DFT results

- wolframite-type ferrous tungstate: DFT-r2SCAN a-axis length 4.705 angstrom, cell length b 5.655 angstrom, length of lattice vector c 4.973 angstrom, density 7.622 g cm⁻³, average nearest-neighbour interatomic distance 1.879 angstrom, lattice angle β of the conventional cell 90.03 deg; vs experiment: a = 4.742, b = 5.716, c = 4.971 Å (single crystal, 300 K, single-crystal XRD, on the paper's own axes), density 7.51 g/cm³ (ferberite, 298 K)
- HfTaVSi₆ (P2, No. 3), niobium on the tantalum site, 1 in 4: DFT-r2SCAN a-axis length 4.733 angstrom, cell length b 6.553 angstrom, length of lattice vector c 4.778 angstrom, average distance from the dopant site to its 10 nearest neighbors 2.700 angstrom, relative change in volume per atom 0.107 %
- ordered Mg₀.₂₅Hg₀.₁₂₅Zn₀.₆₂₅S (P3m1, No. 156), antimony on the sulfur site (site 3 of 8), 1 in 24: DFT-r2SCAN a-axis length 3.905 angstrom, length of lattice vector c 25.96 angstrom, average distance from the dopant site to its 4 nearest neighbors 2.633 angstrom, relative change in volume per atom 1.723 %
- Ti2Ag (I4/mmm), Sb substituting for Ti, 1 in 18: DFT-r2SCAN a-axis length 2.918 angstrom, length of lattice vector c 12.15 angstrom, average distance from the dopant site to its 12 nearest neighbors 2.925 angstrom, relative change in volume per atom 0.916 %
- Ba₂CuO₃ (Immm, No. 71), hafnium on the copper site, 1 in 5: DFT-r2SCAN a-axis length 3.754 angstrom, cell length b 4.368 angstrom, length of lattice vector c 13.26 angstrom, average distance from the dopant site to its 4 nearest neighbors 2.009 angstrom, relative change in volume per atom 6.517 %
- ordered Sn₀.₅Ge₀.₅Se₀.₅Te₀.₅ (Cc, No. 9), bismuth on the tin site, 1 in 8: DFT-PBEsol a-axis length 8.612 angstrom, cell length b 8.424 angstrom, length of lattice vector c 7.261 angstrom, average distance from the dopant site to its 6 nearest neighbors 3.063 angstrom, relative change in volume per atom 0.348 %
- cubic dititanium carbide, yttrium on the titanium site, 1 in 32: DFT-r2SCAN a-axis length 8.671 angstrom, average distance from the dopant site to its 3 nearest neighbors 2.367 angstrom, relative change in volume per atom 1.812 %
- ordered In₀.₅Ga₀.₅As (Pmm2, No. 25), cadmium on the indium site (site 1 of 2), 1 in 6: DFT-r2SCAN a-axis length 4.128 angstrom, cell length b 12.55 angstrom, length of lattice vector c 5.893 angstrom, average distance from the dopant site to its 4 nearest neighbors 2.609 angstrom, relative change in volume per atom -0.302 %
- BaNiGe₂ (P2₁/m, No. 11): DFT-PBEsol a-axis length 4.557 angstrom, cell length b 4.242 angstrom, length of lattice vector c 8.977 angstrom, density 6.752 g cm⁻³, average nearest-neighbour interatomic distance 2.626 angstrom, average bond length from Ge to its 3 closest atoms 2.502 angstrom
- Ge₂SbSe₃ (P1̄, No. 2): r2SCAN+rVV10 a-axis length 3.717 angstrom, cell length b 7.885 angstrom, length of lattice vector c 10.60 angstrom
- Ba₂MgPtO₆ (Fm3̄m, No. 225), zinc on the magnesium site, 1 in 4: DFT-r2SCAN a-axis length 8.090 angstrom, average distance from the dopant site to its 6 nearest neighbors 2.077 angstrom, relative change in volume per atom 0.138 %
- CoPt₃ (I4/mmm, No. 139), iron on the cobalt site, 1 in 8: DFT-PBEsol a-axis length 3.827 angstrom, length of lattice vector c 7.704 angstrom, average distance from the dopant site to its 12 nearest neighbors 2.714 angstrom, relative change in volume per atom 0.229 %